Simulation summary

According to DFT-PBEsol, Sn₃CO₈ (space group C2) has a D_calc of 5.546 g cm⁻³, an average nearest-neighbor distance ⟨dNN⟩ of 1.763 Å, a lattice parameter a of 5.903 Å, a unit-cell parameter b of 5.716 Å, a unit-cell parameter c of 8.810 Å and a conventional unit cell angle β of 91.65 °.
At the DFT-PBE level, YBAlN₃ (space group P2₁) shows a D_calc of 4.495 g cm⁻³, an average nearest-neighbor distance ⟨dNN⟩ of 1.751 Å, a lattice parameter a of 5.305 Å, a unit-cell parameter b of 4.845 Å, a unit-cell parameter c of 5.455 Å and a conventional unit cell angle β of 117.3 °.
At the rVV10 level, AlBSb₂ (space group C2/m) shows a D_calc of 4.805 g cm⁻³, an average nearest-neighbor distance ⟨dNN⟩ of 2.232 Å, a lattice parameter a of 13.73 Å, a unit-cell parameter b of 4.004 Å, a unit-cell parameter c of 7.170 Å and a conventional unit cell angle β of 99.45 °.
According to DFT-PBEsol, ZrNbO₄ (space group P4̄m2) has a D_calc of 6.431 g cm⁻³, an average nearest-neighbor distance ⟨dNN⟩ of 2.058 Å, a lattice parameter a of 3.559 Å, a unit-cell parameter c of 5.060 Å and a mean Nb-site bond distance (CN = 4) of 2.042 Å.
According to DFT-PBE, LiAlTi2O6 (space group Pmm2) has a D_calc of 2.818 g cm⁻³, a lattice parameter a of 3.215 Å, a unit-cell parameter b of 8.325 Å and a unit-cell parameter c of 4.968 Å.
According to PBE+D3(BJ), ScSb₃Se₃Te₃ (space group R3m) has a D_calc of 6.106 g cm⁻³, an average nearest-neighbor distance ⟨dNN⟩ of 2.877 Å, a lattice parameter a of 4.097 Å, a unit-cell parameter c of 57.80 Å and a mean Sc-site bond distance (CN = 6) of 2.912 Å.
At the DFT (r2SCAN) level, Ta₂W₄CN₅ (space group P3m1) shows a D_calc of 15.67 g cm⁻³, an average nearest-neighbor distance ⟨dNN⟩ of 2.194 Å, a lattice parameter a of 2.875 Å, a unit-cell parameter c of 17.46 Å and a mean W-site bond distance (CN = 6) of 2.197 Å.
According to DFT (r2SCAN), Ga3InAlN5 (space group Cm) has a D_calc of 7.061 g cm⁻³, an average nearest-neighbor distance ⟨dNN⟩ of 2.045 Å, a lattice parameter a of 9.558 Å, a unit-cell parameter b of 4.321 Å, a unit-cell parameter c of 6.767 Å and a conventional unit cell angle β of 134.9 °.
At the DFT (LDA) level, RbF (space group Fm3̄m) (+2% uniaxial strain parallel to [110]) shows a D_calc of 4.223 g cm⁻³, an average nearest-neighbor distance ⟨dNN⟩ of 2.730 Å, a shortest F–neighbor distance in the first coordination shell of 2.730 Å, a maximum first-shell F–neighbour separation r_max of 2.744 Å and a mean ε_trans of -0.718 %. In experiments on unstrained RbF (NaCl structure, Fm-3m), the density is 3.844 g/cm³ (298 K, X-ray density, X-ray diffraction).
At the DFT-PBEsol level, GaSb shows a D_calc of 5.571 g cm⁻³, an average nearest-neighbor distance ⟨dNN⟩ of 2.647 Å, a lattice parameter a of 6.112 Å and a mean Sb-site bond distance (CN = 4) of 2.647 Å. Experimentally, it has a density of 5.6137 g/cm³ (single crystal, 298 K) and a = 6.095 Å (zincblende).
According to PBE+D3(BJ), Ti₃VS₈ (space group P2/m) has a D_calc of 3.577 g cm⁻³, an average nearest-neighbor distance ⟨dNN⟩ of 2.389 Å, a lattice parameter a of 5.741 Å, a unit-cell parameter b of 3.313 Å, a unit-cell parameter c of 11.01 Å and a conventional unit cell angle β of 90.00 °.
According to DFT-PBEsol, NiPt (space group P6̄m2) has a D_calc of 16.14 g cm⁻³, an average nearest-neighbor distance ⟨dNN⟩ of 2.605 Å, a lattice parameter a of 2.682 Å, a unit-cell parameter c of 4.191 Å and a mean Pt-site bond distance (CN = 12) of 2.644 Å.
At the DFT-PBEsol level, CuCoPtNi (space group Pmmm) shows a D_calc of 13.01 g cm⁻³, an average nearest-neighbor distance ⟨dNN⟩ of 2.562 Å, a lattice parameter a of 3.589 Å, a unit-cell parameter b of 3.656 Å, a unit-cell parameter c of 3.661 Å and a mean Cu-site bond distance (CN = 12) of 2.571 Å.
According to DFT-PBE, ordered Zr₀.₅Ti₀.₅N (space group R3̄m) has a D_calc of 6.381 g cm⁻³, an average nearest-neighbor distance ⟨dNN⟩ of 2.192 Å, a lattice parameter a of 3.138 Å, a unit-cell parameter c of 15.30 Å and a minimum Ti–neighbor distance d_min of 2.167 Å.
According to DFT-PBEsol, Co2Te3O8 (space group C2/c) has a D_calc of 5.792 g cm⁻³, an average nearest-neighbor distance ⟨dNN⟩ of 1.948 Å, a lattice parameter a of 12.54 Å, a unit-cell parameter b of 5.122 Å, a unit-cell parameter c of 11.35 Å and a conventional unit cell angle β of 98.63 °. Measurements on it find a = 12.69, b = 5.211, c = 11.632 Å (single crystal, single-crystal X-ray diffraction, on the paper's own axes).
According to DFT-PBEsol, Ge₃N₄ (space group P31c) has a D_calc of 5.223 g cm⁻³, an average nearest-neighbor distance ⟨dNN⟩ of 1.834 Å, a lattice parameter a of 8.224 Å, a unit-cell parameter c of 5.946 Å and a mean Ge-site bond distance (CN = 4) of 1.841 Å. In the lab, it shows a density of 5.25 g/cm³ (α) and a = 8.202, c = 5.941 Å (α).
At the DFT-PBEsol level, InAs (-1.5% equibiaxial strain in (001)) shows a D_calc of 5.652 g cm⁻³, an average nearest-neighbor distance ⟨dNN⟩ of 2.626 Å, a shortest As–neighbor distance in the first coordination shell of 2.626 Å, a maximum first-shell As–neighbour separation r_max of 2.626 Å and a strain perpendicular to the (001) plane of 1.674 %. Experiment gives unstrained InAs (zincblende, F-43m) a density of 5.67 g/cm³ (300 K).
At the DFT (LDA) level, RbLi2SrSe4 (space group I4mm) shows a D_calc of 4.559 g cm⁻³, an average nearest-neighbor distance ⟨dNN⟩ of 2.744 Å, a lattice parameter a of 4.001 Å, a unit-cell parameter c of 22.89 Å and a mean Sr-site bond distance (CN = 12) of 3.264 Å.
According to DFT-PBE, ZnCuSn₂O₆ (space group Cm) has a D_calc of 5.587 g cm⁻³, an average nearest-neighbor distance ⟨dNN⟩ of 2.000 Å, a lattice parameter a of 11.49 Å, a unit-cell parameter b of 3.266 Å, a unit-cell parameter c of 7.951 Å and a conventional unit cell angle β of 112.9 °.
At the rVV10 level, SnO (space group Fm3̄m) shows a D_calc of 6.565 g cm⁻³, an average nearest-neighbor distance ⟨dNN⟩ of 2.573 Å, a lattice parameter a of 5.146 Å and a minimum Sn–neighbor distance d_min of 2.573 Å. Experimentally, SnO (tP4, P4/nmm) has a density of 6.45 g/cm³.
At the DFT (r2SCAN) level, NbMo (space group Cmmm) shows a D_calc of 9.370 g cm⁻³, an average nearest-neighbor distance ⟨dNN⟩ of 2.739 Å, a lattice parameter a of 3.200 Å, a unit-cell parameter b of 4.559 Å, a unit-cell parameter c of 13.77 Å and a mean Nb-site bond distance (CN = 8) of 2.828 Å.
At the DFT-PBEsol level, NaCl-type CdTe shows a D_calc of 7.435 g cm⁻³, a lattice parameter a of 5.985 Å and a mean Cd-site bond distance (CN = 6) of 2.993 Å. As measured, CdTe (F-43m) has a density of 5.9 g/cm³ (298 K).
At the DFT-PBEsol level, SrZnF4 (space group P4/mmm) shows a D_calc of 4.875 g cm⁻³, an average nearest-neighbor distance ⟨dNN⟩ of 2.276 Å, a lattice parameter a of 3.766 Å, a unit-cell parameter c of 5.500 Å and a mean Zn-site bond distance (CN = 8) of 2.247 Å.
At the DFT (LDA) level, Pd2Ag3 (space group P4/mmm) shows a D_calc of 11.62 g cm⁻³, an average nearest-neighbor distance ⟨dNN⟩ of 2.708 Å, a lattice parameter a of 3.196 Å, a unit-cell parameter c of 15.02 Å and an avg. 1NN shell distance (Ag site) of 2.773 Å.
At the DFT-PBEsol level, W₃CP₂ (space group R32) shows a D_calc of 13.35 g cm⁻³, an average nearest-neighbor distance ⟨dNN⟩ of 2.338 Å, a lattice parameter a of 5.424 Å, a unit-cell parameter c of 9.161 Å and a mean W-site bond distance (CN = 6) of 2.372 Å.
According to DFT (r2SCAN), Ga₅SbN₄As₂ (space group P3m1) has a D_calc of 6.078 g cm⁻³, an average nearest-neighbor distance ⟨dNN⟩ of 2.054 Å, a lattice parameter a of 3.274 Å, a unit-cell parameter c of 19.90 Å and an avg. 1NN shell distance (Sb site) of 2.224 Å.
According to rev-vdW-DF2, PbS (space group Cmcm) has a D_calc of 7.648 g cm⁻³, an average nearest-neighbor distance ⟨dNN⟩ of 2.712 Å, a lattice parameter a of 4.136 Å, a unit-cell parameter b of 11.72 Å, a unit-cell parameter c of 4.288 Å and a mean Pb-site bond distance (CN = 5) of 2.929 Å. Experiment gives PbS (rock salt, Fm-3m) a density of 7.6 g/cm³ (300 K).
At the DFT-PBE level, Ni₃O₂ (space group R3̄m) shows a D_calc of 6.005 g cm⁻³, an average nearest-neighbor distance ⟨dNN⟩ of 1.789 Å, a lattice parameter a of 5.837 Å, a unit-cell parameter c of 5.851 Å and a mean O-site bond distance (CN = 6) of 2.363 Å.
According to DFT-PBE, AlN has a D_calc of 3.204 g cm⁻³, an average nearest-neighbor distance ⟨dNN⟩ of 1.901 Å, a lattice parameter a of 3.128 Å, a unit-cell parameter c of 5.014 Å and a mean Al-site bond distance (CN = 4) of 1.904 Å. Experiment gives AlN (P63mc) a density of 3.25 g/cm³ (wurtzite, 300 K) and a = 3.114, c = 4.986 Å (2H).
At the DFT-PBEsol level, MnPtAgPb (space group P4̄2m) shows a D_calc of 13.17 g cm⁻³, an average nearest-neighbor distance ⟨dNN⟩ of 2.832 Å, a lattice parameter a of 6.952 Å and a unit-cell parameter c of 5.898 Å.
According to DFT-PBE, Hf₃SiO₈ (space group P2/m) has a D_calc of 8.223 g cm⁻³, an average nearest-neighbor distance ⟨dNN⟩ of 1.965 Å, a lattice parameter a of 4.694 Å, a unit-cell parameter b of 3.147 Å, a unit-cell parameter c of 9.456 Å and a conventional unit cell angle β of 91.53 °.
According to rev-vdW-DF2, Ge₂BiInTe₅ (space group R3m) has a D_calc of 6.655 g cm⁻³, an average nearest-neighbor distance ⟨dNN⟩ of 2.952 Å, a lattice parameter a of 4.258 Å, a unit-cell parameter c of 52.77 Å and a mean In-site bond distance (CN = 6) of 3.044 Å.